NdTaO4 (C2/c): theory against experiment

Thermal expansion at 300 K
- calculated, DFT (r2SCAN): 9.5 10⁻⁶/K
- calculated, r²SCAN, quasi-harmonic to first order: 9 10⁻⁶/K
- experiment: 9.87 10⁻⁶/K (fergusonite, dilatometry)

Volume
- calculated, r²SCAN0: 13.1 Å³/atom
- calculated, hybrid DFT (HSE06): 13.24 Å³/atom
- calculated, DFT-PBE: 13.6 Å³/atom
- calculated, r²SCAN+rVV10: 13.14 Å³/atom
- calculated, DFT (r2SCAN): 13.27 Å³/atom
- experiment: 13.06 Å³/atom (diffraction)
- experiment: 13.12 Å³/atom (diffraction)

Static dielectric constant
- calculated, r²SCAN0: 17.9
- calculated, DFT (r2SCAN): 19.7
- experiment: 18.7 (M-type fergusonite, I2/a, ceramic, 300 K, infrared reflectivity fit)